Computed values

HSE06 gives the point defect v$_{Zn}$ (q = 0) (site 1 of 3) in rhombohedral ordered Mg$_{1.5}$Zn$_{1.5}$La (R3m, no. 160) (32-atom cell, from the pure elements) (remark: doubtful: it includes the strain energy of another functional's geometry) a formation energy of 0.71 eV.

PBEsol gives monoclinic Zn$_2$CdMg$_3$S$_6$ (Cm, no. 8) a volume of 21.8 Å³ per atom.

r2SCAN gives the orthorhombic AgCeSi$_2$ (001) surface (Cmcm, no. 63) (4.1 Å film) a magnetic moment of 0.24 μB per atom.

HSEsol predicts that the fergusonite TaYO$_4$ (110) surface (C2/c, no. 15) (14.2 Å film) has a computed band gap of 5.35 eV. Measurements on bulk TaYO4 (C2/c) find an optical gap of 5.0 eV (single crystal, absorption edge from Tauc plots of polarized transmittance).

PBEsol predicts that the rhombohedral BiHgAs (11$\bar{2}$0) surface (R3m, no. 160) (10.0 Å film) has an electron affinity of 3.80 eV.

HISS predicts that orthorhombic PdPtLa$_2$Mg$_4$ (Amm2, no. 38) has a density of states within about 0.2 eV of the Fermi level of 0.429 states/eV per atom.

WC predicts that tetragonal PdHf$_2$Ge$_2$ (P4/mbm, no. 127) has a density of states within about 0.4 eV of the Fermi level of 0.403 states/eV per atom.

optPBE-vdW gives the point defect v$_{Sn}$ (q = 0) in tetragonal ordered SrCu$_2$Sn$_{0.5}$Ge$_{1.5}$ (P$\bar{4}$m2, no. 115) (40-atom cell, from the pure elements) (remark: doubtful: it includes the strain energy of another functional's geometry) a formation energy of 0.77 eV.

r2SCAN+SOC predicts that the hexagonal Rh$_3$W (10$\bar{1}$1) surface (P6$_3$/mmc, no. 194) (6.4 Å film) (remark: doubtful: it includes the strain energy of another functional's geometry) has a surface energy of 3.05 J/m².

r2SCAN predicts that the orthorhombic FeNbGe (010) surface (Pnma, no. 62) (5.7 Å film) (remark: doubtful: the cells may be in different spin or electronic states, so their differences needn't come from the stated change) has a work function of 4.35 eV.

optB88-vdW gives the point defect Na$_{Sn}$ in cubic SnTi$_3$ (Pm$\bar{3}$m, no. 221) (1 in 8) a density of states within about 0.4 eV of the Fermi level of 1.438 states/eV per atom.

HSE06 gives the point defect Ba$_{Sr}$ (8-fold site) in tetragonal Sr$_3$SiO$_5$ (I4/mcm, no. 140) (1 in 12) (remark: doubtful: it includes the strain energy of another functional's geometry) a substitution energy of 0.54 eV.

HSE06 gives the monoclinic PbCO$_2$Cl (110) surface (C2/m, no. 12) (4.1 Å film) an electron affinity of 3.14 eV.

r2SCAN predicts that the point defect v$_{Al}$ (q = 0) in tetragonal AlNi$_5$As (P4/mmm, no. 123) (28-atom cell) has a mean outward shift of the defect site's first shell of neighbours of -0.044 Å and a largest shift of a host atom of 0.060 Å.

HISS gives the monoclinic Ga$_2$Zn$_3$Ag$_3$ (010) surface (C2/m, no. 12) (8.5 Å film) (remark: doubtful: it includes the strain energy of another functional's geometry) a surface energy of 0.85 J/m².

r2SCAN predicts that tetragonal Pt$_3$Si (I4/mcm, no. 140) has a density of states within about 0.4 eV of the Fermi level of 0.349 states/eV per atom.

r2SCAN predicts that monoclinic La$_6$CO$_5$ (C2/m, no. 12) has a volume of 17.7 Å³ per atom.

HSE06 predicts that the tetragonal Sn$_2$CdBeAs$_4$ (100) surface (I$\bar{4}$, no. 82) (14.5 Å film) has a surface energy of 0.75 J/m².

BEEF-vdW predicts that hexagonal Zr$_3$CaN$_4$ (P6$_3$/mmc, no. 194) has a density of states within about 0.4 eV of the Fermi level of 0.263 states/eV per atom.

r2SCAN+D3(BJ)-ATM predicts that Te substituting for Cu in orthorhombic CuGeO3 (Pmma) (1 in 8) (remark: not the ground state) has a substitution energy of 2.28 eV.

HSE06 predicts that the rhombohedral PtCo$_2$Ir (11$\bar{2}$0) surface (R$\bar{3}$m, no. 166) (6.6 Å film) has a density of states within about 0.2 eV of the Fermi level of 0.276 states/eV per atom, a spin polarisation near the Fermi level of 9.41 % and a largest spin moment on one atom of 2.458 μB.

WC gives Ba3SrTa2O9 (P63/m) a computed widest gap near the Fermi level of 4.064 eV and a computed gap between filled and empty levels of 4.064 eV.

r2SCAN gives the tetragonal Al$_2$Pt$_2$Ba (101) surface (I4/mmm, no. 139) (8.0 Å film) (remark: doubtful) a density of states within about 0.2 eV of the Fermi level of 0.635 states/eV per atom.

PBEsol gives the point defect Na$_{Li}$ in triclinic Sn$_2$Li$_2$Se$_3$ (P$\bar{1}$, no. 2) (1 in 10) a computed gap between filled and empty levels of 0.028 eV.

r2SCAN predicts that the point defect Zn$_{Sn}$ in hexagonal Sn$_2$AlPd$_6$ (P$\bar{6}$2m, no. 189) (25% Zn) has a lattice constant a of 7.148 Å, a lattice constant c of 3.204 Å, a mean distance from the doped site to its 9 nearest neighbours of 2.674 Å and a change in volume per atom of -3.286 %.

PET-OMat-S (machine-learned potential) predicts that the point defect Ga$_{B}$ (site 3 of 3) in tetragonal GdB$_4$ (P4/mbm, no. 127) (1 in 32) has a substitution energy of 2.91 eV.

r2SCAN gives a two-dimensional crystal of orthorhombic TiS$_5$ (Cmcm, no. 63) (1 layer) (remark: doubtful) a work function of 5.23 eV.

HSE06 gives a (111)-oriented slab of TaH$_2$ (about 10 Å thick) a density of states within about 0.2 eV of the Fermi level of 0.391 states/eV per atom.

PET-OMat-S+D3(BJ) (machine-learned potential) predicts that monoclinic SnGe$_5$Se$_{12}$ (C2, no. 5) has a bulk modulus of 18 GPa.

LDA gives monoclinic Ga$_3$In$_3$Se$_4$Te$_2$ (Cm, no. 8) (remark: doubtful: it includes the strain energy of another functional's geometry) a formation energy of -0.42 eV per atom.

r2SCAN gives a (11$\bar{2}$0)-oriented slab of Al$_4$Ni$_2$RhIr (about 8 Å thick ({110} on the underlying cubic axes), with Co for the outermost Al) a work function of 4.93 eV.

r2SCAN predicts that rhombohedral Ni$_4$CoFe$_3$ (R3m, no. 160) (remark: doubtful) has a formation energy of 0.01 eV per atom.